Formula, Space group, Case, Functional, Remark, Result, observed
GeSi3C3Sn, P3m1, "N substituting for C (next to 3 Si and 1 Sn), 1 in 12", PBE, -, lattice constant a 3.383 Å; lattice constant c 11.54 Å; mean distance from the doped site to its 4 nearest neighbours 2.103 Å; change in volume per atom 0.250 %, -
β-PtI2, -, "(0 0 1) facet, d_slab = 13.4 Å", HSE06@PBE, -, calculated band gap 1.21 eV, -
SnSi3, R3m, "(11-20) surface, 12.2 Å film, hydrogen-capped", HSE06, -, calculated smallest direct gap 1.498 eV, -
MgZn5O6, "R3, no. 146", "neutral Zn vacancy (VZn) (site 3 of 3), 24-atom supercell", PBE, "doubtful: the moment doesn't fit the electron count, so bands are partly filled on this k-mesh", net spin moment of the cell 1.82 μB; largest spin moment on one atom 0.301 μB, -
Mg6SeTe5, P-3m1, "(10-10) surface, 7.1 Å film", PBE0@PBE, -, calculated smallest direct gap 2.366 eV, -
Pb6SeS5, "C2/m, no. 12", "(0 1 0) facet, d_slab = 12.8 Å", optB88-vdW, -, calculated smallest direct gap 1.145 eV, -
ordered CdS0.5Se0.5, "P3m1, no. 156", -, LDA, doubtful: it includes the strain energy of another functional's geometry, formation energy -0.59 eV/atom, -
Ge, -, -, PBE, doubtful, shear modulus (Hill average) 38.97 GPa; Young's modulus (Hill average) 95.98 GPa; elastic constant C11 99.39 GPa; elastic constant C12 39.73 GPa; elastic constant C44 46.59 GPa; Poisson's ratio (Hill average) 0.232, "shear modulus = 54.6 GPa, Young's modulus = 138 GPa, C11 = 128.9 GPa (single crystal, 300 K), C12 = 48.26 GPa (diamond, single crystal, 298 K, adiabatic), C44 = 67.1 GPa (diamond structure), Poisson's ratio = 0.27 (diamond, 300 K)"